Simulation summary

We ran HSE on Ba3Sc2Cu2O5Se2 in No. 139 (on the lattice of Ba3Sc2Cu2O5S2) and found that its theoretical lowest direct bandgap is 2.813 eV. Experiment gives unstrained Ba3Sc2Cu2O5Se2 (I4/mmm) a band gap of 3.09 eV (powder, diffuse reflectance).
When CuSn2GaO4 in No. 12 is calculated with HSE12s, the theoretical lowest direct bandgap is 2.409 eV, the hole conductivity effective mass (directional harmonic mean) is 0.944 m_0, the GH is 44.35 GPa, the E_Hill is 109.1 GPa, the Poisson's ratio (Voigt–Reuss–Hill average) is 0.230 and the polycrystalline P-wave velocity is 4.455 km s⁻¹.